1T-HfSe₂
functional: TPSSh
theoretical smallest direct gap: 2.074 eV
observed: smallest direct gap 2.02 eV (1T, reflectivity)

orthorhombic Sr₂Au₂ZnSi₅ (Amm2, No. 38), uniaxial ε_[100] = +1%, ε_⊥ = 0
functional: DFT-r2SCAN
remark: without LO-TO splitting
top optical phonon: 348 cm⁻¹

tetragonal BeSnGe₂P₄ (I-4, No. 82)
functional: MS0
volume: 20.7 Å³ per atom

orthorhombic Hf₂TaTiN₂ (Amm2, No. 38), lattice parameters set to Hf₂ZrTiN₂ values
functional: OFR2
density of states within about 0.2 eV of the Fermi level: 0.425 states/eV per atom

hexagonal CaInAl (P-62m, No. 189)
functional: DFT-PBEsol
lowest optical phonon at the zone centre (negative if imaginary): 82.32 cm⁻¹
resistivity from phonons at 300 K (in the basal plane): 44.03 μΩ cm
resistivity from phonons at 300 K (along c): 24.87 μΩ cm
electron-phonon coupling constant λ: 0.426
electrons' mean free path at 300 K: 6.848 nm

tetragonal Mg₂HgO₃ (P4/nmm, No. 129)
functional: PET-OMat-S (machine-learned potential)
lowest optical phonon at the zone centre (negative if imaginary): 30.11 cm⁻¹

monoclinic TiTa₂VC₂ (Pm, No. 6)
functional: r²SCAN+SOC
volume: 12.8 Å³ per atom

NaCa3Zn2 (P4mm)
functional: DFT-PBEsol
volume: 28.5 Å³ per atom

rhombohedral MgAl₂HfO₆ (R3, No. 146)
functional: MACE-MPA-0 (machine-learned potential)
bulk modulus: 168 GPa

orthorhombic HfVB₄ (Pmmm, No. 47), 1/1 superlattice
functional: PET-OMat-S (machine-learned potential)
shear modulus (Hill average): 221.9 GPa
Young's modulus (Hill average): 517.3 GPa
Poisson's ratio (Hill average): 0.165
longitudinal speed of sound in a polycrystal: 8.114 km/s
transverse speed of sound in a polycrystal: 5.138 km/s
elastic Debye temperature: 809.6 K

orthorhombic AgCu₅Sn₂ (Amm2, No. 38)
functional: DFT-PBEsol
energy of formation: 0.02 eV per atom

tetragonal PdSi (P4/nmm, No. 129)
functional: DFT (LDA)
density of states within about 0.2 eV of the Fermi level: 0.235 states/eV per atom
mean Fermi velocity: 7.082 10⁵ m/s

hexagonal Ca₃N₂ (P6₃/mmc, No. 194)
functional: DFT-HSE06
theoretical smallest direct gap: 2.293 eV
observed: Ca3N2 (α, anti-bixbyite, Ia-3): band gap 1.55 eV

tetragonal Ti₄CdAg (P4/mmm, No. 123)
functional: PBEsol+DMFT
largest lasting moment of a d shell in the paramagnet: 0.160 μB
largest instantaneous moment of a d shell: 1.693 μB
mass enhancement of the quasiparticles: 1.190

trigonal SrMgNI (P-3m1, No. 164)
functional: PET-MAD-S 1.6 (machine-learned potential)
bulk modulus: 55 GPa

BaSiN2 (Cmce)
functional: DFT-PBEsol
remark: without LO-TO splitting
top optical phonon: 1061 cm⁻¹

trigonal Na₃In₂GaO₆ (P-31m, No. 162), uniaxially strained by -2% along [0001]
functional: evGW0@r²SCAN
theoretical band gap: 4.38 eV

cubic Pt₂Si (Fm-3m, No. 225)
functional: DFT (LDA)
energy of formation: -0.74 eV per atom
observed: Pt2Si (I4/mmm): formation enthalpy -213 kJ/mol (298 K)

trigonal SrLaPt₂Zn₂ (P-3m1, No. 164)
functional: BLYP
remark: without LO-TO splitting
top optical phonon: 174 cm⁻¹

CdZn4O5 (R3m)
functional: r²SCAN-L
theoretical smallest direct gap: 0.371 eV

trigonal VMo₂Co₉ (P-3m1, No. 164)
functional: DFT-r2SCAN
density of states within about 0.4 eV of the Fermi level: 0.852 states/eV per atom
highest zone-centre vibration of the computed cell: 300.3 cm⁻¹
energy of mixing from VCo3 and MoCo3 in the Pm-3m structure: 16.61 meV/atom

tetragonal ordered HgS₀.₄Te₀.₆ (I-4m2, No. 119)
functional: DFT-PBEsol
volume: 30.6 Å³ per atom

orthorhombic VMnIrNi (Pmmm, No. 47)
functional: DFT-PBEsol
remark: doubtful
lowest optical phonon at the zone centre (negative if imaginary): 153.0 cm⁻¹

FeB-type MnB, -1% (100) biaxial strain
functional: TM
net moment: 0.95 μB per atom
observed: unstrained MnB (Pnma): saturation moment per atom 0.96 μB

wurtzite ZnSe (P63mc), +1% uniaxial strain along [11-20]
functional: DFT-PBEsol
energy relative to the unstrained cell: 0.473 meV/atom
uniaxial stress, positive in tension: 0.764 GPa

orthorhombic InGa₂N₂As (Imm2, No. 44), +1.5% (001) biaxial strain
functional: r²SCAN+D4
density of states within about 0.2 eV of the Fermi level: 0.093 states/eV per atom

hexagonal GaBNAs (P-6m2, No. 187)
functional: rMGGAC
hole mass (harmonic mean over directions): 0.223 m_e

hexagonal BN
functional: r²SCAN+rVV10
remark: doubtful
lattice thermal conductivity along the c axis at 300 K: 6.047 W/(m K)
observed: thermal conductivity 4.8 W/(m K) (along c, 295 K, time-domain thermoreflectance)

CdS (P63mc)
functional: OFR2
volume: 25.0 Å³ per atom
observed: CdS (F-43m): volume 24.81 Å³/atom (diffraction)

monoclinic Cs₂LaBiSe₄ (P2/m, No. 10)
functional: DFT-PBEsol
transverse speed of sound in a polycrystal: 1.807 km/s
elastic Debye temperature: 184.9 K

ZnN2F2 (C2/m), at 1 GPa
functional: HSE06+D3(BJ)
remark: doubtful
theoretical smallest direct gap: 7.432 eV

hexagonal Sr₂ZnCuAs₂ (P-6m2, No. 187)
functional: WC
density of states within about 0.2 eV of the Fermi level: 0.492 states/eV per atom